Calculated properties

Crystal & Space group & System & lab value & Method & Remark & Result \\
\hline
ordered Ge₀.₃₇₅Si₀.₆₂₅ & P3m1 & -1% biaxial strain in the (0001) plane & - & PBE & - & calculated lowest direct bandgap 0.842 eV \\
Ag₆ZnSn & Pmm2 & - & - & PET-MAD-S 1.6 (machine-learned potential) & - & mean atomic volume 17.7 A^3/atom \\
CdCaAsCl & P-6m2 & - & - & PBE+D3(BJ) & - & density ρ 3.879 g cm⁻³; average distance from each atom to its closest neighbor 2.685 Å; a 4.650 Å; cell parameter along the c axis 6.009 Å; d_avg (Ca site to first-shell neighbours) 2.685 Å \\
CsCl-type thallium bromide & - & on the lattice of TlCl & unstrained TlBr (Pm-3m): band gap 2.68 eV & B3PW91 & - & calculated energy band gap 2.71 eV \\
FeMnPtNi & Pmmm & +3% biaxial strain in the (001) plane, other dimensions held & - & PBE & - & electronic density of states near the Fermi level (within about 0.4 eV) 0.816 states/eV per atom; max. atomic spin moment ms 3.719 μ_B \\
scandium tantalate (ScTaO₄) & Cmc2₁ & - & - & SevenNet-0 (machine-learned potential) & - & ΔHf -3.12 eV atom⁻¹ \\
Cs2SeBr3I3 & R3m & - & - & PBEsol & - & calculated lowest direct bandgap 1.305 eV \\
ScInGaN3 & C2/m & - & - & PBEsol & - & me* 0.21 m_0 \\
Mo₂SbTe₃ & P3m1 & - & - & vdW-DF-C09 & - & calculated energy band gap 0.00 eV \\
MoSn₂S₃Se₃ & P3m1 & - & - & rev-vdW-DF2 & doubtful & electronic density of states near the Fermi level (within about 0.2 eV) 0.210 states/eV per atom \\
ordered Hf₀.₅Zr₀.₅O₂ & Pmmn & +1.6% uniaxial strain along [100] & - & PBEsol & - & me* 0.88 m_0 \\
Ca2SnPI3 & P4/mmm & - & - & PBEsol & doubtful: the k-mesh, or the interpolation on it, may be too coarse & electronic density of states near the Fermi level (within about 0.2 eV) 0.065 states/eV per atom \\
LaYSc₂O₆ & Pm & at 1.5 GPa & - & SCAN & doubtful & direction-averaged hole mass mh (harmonic mean) 2.325 m_0 \\
Si₃H & P-3m1 & +2% biaxial strain in the (0001) plane & - & LDA & without LO-TO splitting & highest optical phonon frequency at Γ 2161 cm⁻¹ \\
Be₂Zn₂STe₃ & Cm & +3% biaxial strain in the (001) plane, other dimensions held & - & r2SCAN+D3(BJ) & - & calculated energy band gap 1.67 eV \\
ordered Ge₀.₂₅Si₀.₇₅O₂ & P2/m & - & - & PBE+D3(BJ) & - & direction-averaged hole mass mh (harmonic mean) 1.272 m_0 \\
V₃C₂ & Pnma & - & - & PBE & - & mean atomic volume 9.6 A^3/atom \\
TaNb₃W₄Mo₄ & Cm & +3% uniaxial strain along [100] & - & PBE & - & mean atomic volume 16.8 A^3/atom \\
arsenopyrite-type RuSbS & - & +0.75% uniaxial strain along [010] & - & HSE06@PBE & - & calculated energy band gap 1.59 eV \\
Sb2Te3 & R-3m & - & volume 31.97 Å³/atom (302 K, diffraction) & vdW-DF2 & - & mean atomic volume 38.9 A^3/atom \\
ordered Ga₀.₅In₀.₅Sb & P3m1 & +1% biaxial strain in the (0001) plane & - & LDA & - & electronic density of states near the Fermi level (within about 0.2 eV) 0.035 states/eV per atom; ΔE vs. the undeformed cell 1.946 meV per atom; average of the two in-plane principal stresses (tension taken as positive) 1.033 GPa \\
W5Mo2 & C2/m & -1.6% biaxial strain in the (010) plane & - & EAM (force field) & - & ΔE vs. the undeformed cell 14.11 meV per atom; average of the two in-plane principal stresses (tension taken as positive) -9.165 GPa \\
L12 PdAu3 & Pm-3m & - & - & PBE & doubtful & average vF 8.430 10⁵ m/s \\
defect chalcopyrite zinc gallium selenide & - & +2% biaxial strain in the (001) plane & unstrained ZnGa2Se4 (defect chalcopyrite, I-4): band gap 2.2 eV (298 K, approximate) & HSE06@PBE & - & calculated lowest direct bandgap 2.376 eV \\